Computed values

Within DFT-r2SCAN, BaGeMg (Pnma) (remark: doubtful) is found to have a c-axis lattice parameter of 8.696 Å.
Within HSE06+D3, silicon tetrabromide (I-42m) is found to have a c-axis lattice parameter of 10.70 Å, a ρ of 3.041 g cm⁻³ and an average nearest-neighbor distance ⟨dNN⟩ of 2.190 Å. Experimentally, SiBr4 (phase not stated) has a density of 3.292 g/cm³ (202 K).
Br6CdLi2Sn (R3) (+0.75% biaxial strain in the (10-10) plane) was studied in DFT-HSE06, where its c-axis lattice parameter equals 19.50 Å, its ρ equals 4.275 g cm⁻³, its average nearest-neighbor distance ⟨dNN⟩ equals 2.739 Å, its min. Cd–1NN distance equals 2.765 Å, its largest Cd–ligand distance in the first coordination shell equals 2.854 Å and its εzz (z normal to the (10-10) plane) equals -0.700 %.
CuLaSi3 (Fmm2) was studied in DFT-r2SCAN, where its c-axis lattice parameter equals 9.309 Å, its ρ equals 5.359 g cm⁻³, its average nearest-neighbor distance ⟨dNN⟩ equals 2.569 Å and its average distance between Cu and its 5 nearest neighbours equals 2.422 Å.
GaHg3Sr (I4mm) (+0.75% uniaxial strain along [100]) was studied in DFT-r2SCAN, where its c-axis lattice parameter equals 11.36 Å, its ρ equals 9.885 g cm⁻³, its average nearest-neighbor distance ⟨dNN⟩ equals 2.835 Å, its min. Sr–1NN distance equals 3.546 Å, its largest Sr–ligand distance in the first coordination shell equals 3.776 Å and its average transverse strain equals -0.193 %.
AgGa2LiTe4 (I-4) (+1.2% uniaxial strain along [110]) was studied in DFT-HSE06, where its c-axis lattice parameter equals 11.91 Å, its ρ equals 5.199 g cm⁻³, its average nearest-neighbor distance ⟨dNN⟩ equals 2.672 Å, its min. Li–1NN distance equals 2.756 Å, its largest Li–ligand distance in the first coordination shell equals 2.766 Å and its average transverse strain equals -0.360 %.
Within DFT-r2SCAN, BePbSb2 (I-42d) (-1% biaxial strain in the (100) plane) is found to have a c-axis lattice parameter of 12.27 Å, a ρ of 6.576 g cm⁻³, an average nearest-neighbor distance ⟨dNN⟩ of 2.567 Å, a min. Sb–1NN distance of 2.453 Å, a largest Sb–ligand distance in the first coordination shell of 2.454 Å and an εzz (z normal to the (100) plane) of 0.913 %.
Within DFT-r2SCAN, As2GaIn4P3 (R3m) (+3% uniaxial strain along [11-20]) is found to have a c-axis lattice parameter of 50.97 Å, a ρ of 4.916 g cm⁻³, an average nearest-neighbor distance ⟨dNN⟩ of 2.532 Å, a min. Ga–1NN distance of 2.449 Å, a largest Ga–ligand distance in the first coordination shell of 2.541 Å and an average transverse strain of -0.801 %.
AlGa2N4Sc (P-42m) (-1.6% biaxial strain in the (100) plane) was studied in DFT-r2SCAN, where its c-axis lattice parameter equals 4.452 Å, its ρ equals 4.723 g cm⁻³, its average nearest-neighbor distance ⟨dNN⟩ equals 1.934 Å, its min. Al–1NN distance equals 1.897 Å, its largest Al–ligand distance in the first coordination shell equals 1.897 Å and its εzz (z normal to the (100) plane) equals 1.850 %.
AgO4VZn (I-4) (+0.8% biaxial strain in the (100) plane) was studied in DFT-HSE06, where its c-axis lattice parameter equals 8.250 Å, its ρ equals 4.336 g cm⁻³, its average nearest-neighbor distance ⟨dNN⟩ equals 1.838 Å, its min. Ag–1NN distance equals 2.399 Å, its largest Ag–ligand distance in the first coordination shell equals 2.404 Å and its εzz (z normal to the (100) plane) equals -0.908 %.
GeS3SeSi (P1) was studied in r²SCAN+D3(BJ) (remark: doubtful), where its c-axis lattice parameter equals 6.423 Å.
CoHf2 (I4/mcm) was studied in DFT-r2SCAN, where its c-axis lattice parameter equals 5.514 Å, its ρ equals 12.95 g cm⁻³, its average nearest-neighbor distance ⟨dNN⟩ equals 2.675 Å and its average distance between Hf and its 4 nearest neighbours equals 2.675 Å.
Within r²SCAN+rVV10, alpha-lead(II) oxide (P4/nmm) (remark: doubtful: the pseudopotential, basis or grid may have caused an error) is found to have a c-axis lattice parameter of 4.989 Å. When PbO (P4/nmm) is measured, c = 5.023 Å (300 K, diffraction).
Within DFT-HSE06, BaFScSi (P4/nmm) (-1.5% biaxial strain in the (100) plane) is found to have a c-axis lattice parameter of 9.233 Å, a ρ of 3.861 g cm⁻³, an average nearest-neighbor distance ⟨dNN⟩ of 2.671 Å, a min. Ba–1NN distance of 2.656 Å, a largest Ba–ligand distance in the first coordination shell of 2.693 Å and an εzz (z normal to the (100) plane) of 0.837 %.
Within DFT-r2SCAN, tungsten digermanide (I4/mmm) (+0.75% uniaxial strain along [100]) is found to have a c-axis lattice parameter of 8.171 Å, a ρ of 12.05 g cm⁻³, an average nearest-neighbor distance ⟨dNN⟩ of 2.669 Å, a min. Ge–1NN distance of 2.652 Å, a largest Ge–ligand distance in the first coordination shell of 2.759 Å and an average transverse strain of -0.168 %. As measured, WGe2 (β, MoSi2 type, I4/mmm) has a = 3.32, c = 8.192 Å (synthesised at high pressure). As measured, unstrained WGe2 (MoSi2 type, I4/mmm) has a density of 12.1 g/cm³ (X-ray density, Ge-rich limit of homogeneity range, X-ray powder diffraction).
Ge2HfO8Zr (I-4m2) (+0.8% biaxial strain in the (100) plane) was studied in DFT-r2SCAN, where its c-axis lattice parameter equals 6.317 Å, its ρ equals 6.355 g cm⁻³, its average nearest-neighbor distance ⟨dNN⟩ equals 1.809 Å, its min. Ge–1NN distance equals 1.747 Å, its largest Ge–ligand distance in the first coordination shell equals 1.750 Å and its εzz (z normal to the (100) plane) equals -0.478 %.